DFT results

HSE12s predicts that Mn3HgTe4 [P1, no. 1] ([010] axis strained uniaxially by +1.5%) has a largest local magnetic moment (spin contribution) of 4.723 Bohr magnetons, a strain-induced change in total energy of 1.169 meV/atom and a uniaxial stress (tension positive) of 0.740 GPa.
vdW-DF2 gives LiFe2IO6 [R3] a largest local magnetic moment (spin contribution) of 3.646 Bohr magnetons.
GGA-PBEsol gives BaCo2F6 [P-31m, no. 162] a largest local magnetic moment (spin contribution) of 2.627 Bohr magnetons.
LDA+U predicts that Cs3CuF6 [P-1, no. 2] (at 4 GPa) has a largest local magnetic moment (spin contribution) of 1.094 Bohr magnetons.
r²SCAN predicts that cubic MnZrF6 [Fm-3m, no. 225] (biaxially strained by +1% in the (001) plane, cell otherwise fixed) has a largest local magnetic moment (spin contribution) of 4.446 Bohr magnetons, a strain-induced change in total energy of 2.125 meV/atom and a mean in-plane stress σ_∥ (positive = tensile) of 1.886 GPa.
WC predicts that ZnMnF6 [R-3, no. 148] has a largest local magnetic moment (spin contribution) of 2.657 Bohr magnetons.
r²SCAN+rVV10 gives CuGeF6 [P-1, no. 2] ((001) biaxial strain, ε = -1%) a largest local magnetic moment (spin contribution) of 0.822 Bohr magnetons.
PBEsol+SOC predicts that Li3UO4 [I4/mmm, no. 139] ([100] axis strained uniaxially by +1%) has a largest local magnetic moment (spin contribution) of 0.890 Bohr magnetons and a magnitude of the largest atomic orbital magnetic moment of 1.176 Bohr magnetons.
HSE gives CoCrF6 [R-3, no. 148] (remark: not the ground state) a largest local magnetic moment (spin contribution) of 3.354 Bohr magnetons.
DFT-LDA gives CrNiF6 [R-3] a largest local magnetic moment (spin contribution) of 1.885 Bohr magnetons.
GGA-PBEsol gives Fr2Mn2BrCl5 [Amm2, no. 38] ([100] axis strained uniaxially by +0.8%) (remark: not the ground state) a largest local magnetic moment (spin contribution) of 4.424 Bohr magnetons, a strain-induced change in total energy of 0.257 meV/atom and a uniaxial stress (tension positive) of 0.353 GPa.
HSE gives LaFeF6 [Fm-3m] a largest local magnetic moment (spin contribution) of 4.292 Bohr magnetons.
HSE gives Li2CrOF5 [Cm] a largest local magnetic moment (spin contribution) of 1.038 Bohr magnetons.
B3LYP gives ilmenite NiTiO3 [R-3, no. 148] ([0001] axis strained uniaxially by -1%) (remark: not the ground state) a largest local magnetic moment (spin contribution) of 1.710 Bohr magnetons, a strain-induced change in total energy of 0.769 meV/atom and a uniaxial stress (tension positive) of -2.359 GPa. Experimentally, unstrained NiTiO3 (R-3) has an ordered moment of 2.3 μB (for Ni, neutron diffraction).
HISS gives HfV3S3Se5 [Pm, no. 6] a largest local magnetic moment (spin contribution) of 1.716 Bohr magnetons.
HSE predicts that CoTaO3 [R-3, no. 148] (with the lattice vectors of CoVO3) has a largest local magnetic moment (spin contribution) of 2.254 Bohr magnetons.
HSEsol gives MnCr2Se4 [P-1, no. 2] (remark: doubtful) a largest local magnetic moment (spin contribution) of 4.493 Bohr magnetons.
SCAN+rVV10 predicts that Na2MnSnS4 [I-4, no. 82] ((001) biaxial strain, ε = +1%) has a largest local magnetic moment (spin contribution) of 4.373 Bohr magnetons.
BLYP predicts that FeAuF6 [R-3, no. 148] ((10-10) biaxial strain, ε = -1.6%) has a largest local magnetic moment (spin contribution) of 3.767 Bohr magnetons.
r²SCAN predicts that CsNdS2 [P63/mmc, no. 194] (at 2 GPa) has a largest local magnetic moment (spin contribution) of 3.002 Bohr magnetons.
HSE predicts that VS2 [R-3m, no. 166] has a largest local magnetic moment (spin contribution) of 1.217 Bohr magnetons.
DD-r²SCANH predicts that MnGa2S4 [I-4, no. 82] ((001) biaxial strain, ε = -3%) has a largest local magnetic moment (spin contribution) of 4.455 Bohr magnetons.
HSE gives BaRhSbO6 [P312, no. 149] a largest local magnetic moment (spin contribution) of 1.054 Bohr magnetons.
HSE predicts that Sr2CoZnO2Se2 [P3m1, no. 156] ([11-20] axis strained uniaxially by -0.5%) (remark: not the ground state) has a largest local magnetic moment (spin contribution) of 2.464 Bohr magnetons, a strain-induced change in total energy of 0.134 meV/atom and a uniaxial stress (tension positive) of -0.417 GPa.
r²SCAN gives CoZrF6 [R-3, no. 148] a largest local magnetic moment (spin contribution) of 2.717 Bohr magnetons.
DFT-LDA gives TiAgF6 [P-1, no. 2] a largest local magnetic moment (spin contribution) of 0.586 Bohr magnetons.
HSE predicts that MoWOF8 [Cm, no. 8] has a largest local magnetic moment (spin contribution) of 1.033 Bohr magnetons.
GGA-PBEsol predicts that zircon-type DyVO4 has a largest local magnetic moment (spin contribution) of 4.873 Bohr magnetons. Experiment gives DyVO4 (I41/amd) an ordered moment of 9 μB (for Dy, 1.85 K).
HISS predicts that V2TiS5Te [P3m1, no. 156] has a largest local magnetic moment (spin contribution) of 1.431 Bohr magnetons.
r²SCAN+SOC predicts that Na3CrMo2O6 [C2/m, no. 12] (remark: not the ground state) has a largest local magnetic moment (spin contribution) of 2.674 Bohr magnetons and a magnitude of the largest atomic orbital magnetic moment of 0.023 Bohr magnetons.
GGA-PBEsol gives NiWO4 [P2/c] (+0.75% biaxial strain in the (010) plane) (remark: not the ground state) a largest local magnetic moment (spin contribution) of 1.532 Bohr magnetons, a strain-induced change in total energy of 1.032 meV/atom and a mean in-plane stress σ_∥ (positive = tensile) of 2.098 GPa. Measurements on NiWO4 (P2/c) find an ordered moment of 2.25 μB (for Ni, by neutron diffraction, on a single crystal).
r²SCAN predicts that SrMn2H6 [P6/mmm, no. 191] (remark: doubtful) has a largest local magnetic moment (spin contribution) of 3.125 Bohr magnetons.